First-principles data

| compound | symmetry | case | method | remark | theoretical band gap E<sub>g</sub> [eV] | measured |
|---|---|---|---|---|---|---|
| ordered W<sub>0.75</sub>Mo<sub>0.25</sub>Te<sub>2</sub> | P-6m2, No. 187 | +2.4% uniaxial strain parallel to [11-20] | DFT (PBE) | - | 0.83 | - |
| defect chalcopyrite cadmium gallium telluride | I-4, No. 82 | - | PW91 | - | 1.20 | - |
| ordered HfS<sub>1.5</sub>Se<sub>0.5</sub> | P3m1, No. 156 | (0001)-plane biaxial strain: -3% | hybrid DFT (HSE06) | doubtful: the step to a band edge, which was taken from another method's bands, may not hold here | 0.63 | - |
| ReWV<sub>2</sub>Zr<sub>2</sub> | C2/m, No. 12 | - | WC | - | 0.00 | - |
| PtTaS<sub>4</sub> | - | two-dimensional crystal | DFT (r2SCAN) | - | 0.00 | - |
| VIn<sub>2</sub>PO<sub>8</sub> | Amm2, No. 38 | (001)-plane biaxial strain: +1.2% | DFT (r2SCAN) | - | 3.43 | - |
| Ti2Ni2InP | R3m | - | GW (G₀W₀@PBE) | - | 0.42 | - |
| AlGa<sub>2</sub>BN<sub>4</sub> | Pm, No. 6 | (001)-plane biaxial strain: -2% | HSE06@PBE | - | 3.54 | - |
| 1T-palladium disulfide | - | - | r²SCAN+rVV10 | - | 0.00 | PdS2 (Pbca): band gap 0.8 eV (powder, upper end of quoted experimental range 0.7-0.8 eV) |
| Pt3Ni3Sn2 | P-4m2 | -2.4% uniaxial strain along [110] | DFT (PBEsol) | - | 0.00 | - |
| scheelite calcium tungstate | - | (001)-plane biaxial strain: -1% | HSE06@PBE | - | 5.83 | - |
| InGaAlAs3 | P3m1 | +5.4% shear strain between [0001] and [11-20] | HSE06@PBE | - | 0.80 | - |
| Al<sub>2</sub>BaSi<sub>2</sub> | Pnma, No. 62 | - | DFT (r2SCAN) | - | 0.00 | - |
| Zr<sub>2</sub>HfSiO<sub>8</sub> | C2/m, No. 12 | -3% uniaxial strain parallel to [100] | HSE06@PBE | - | 4.46 | - |
| CaBe2Ge2-type Pt<sub>2</sub>SrAs<sub>2</sub> | - | (100)-plane biaxial strain: -1.6% | WC | - | 0.00 | unstrained Pt2SrAs2 (CaBe2Ge2 type, P4/nmm): band gap 0 eV (a metal, no gap) |
| MoSiC<sub>2</sub> | Ima2, No. 46 | - | DFT (r2SCAN) | - | 0.00 | - |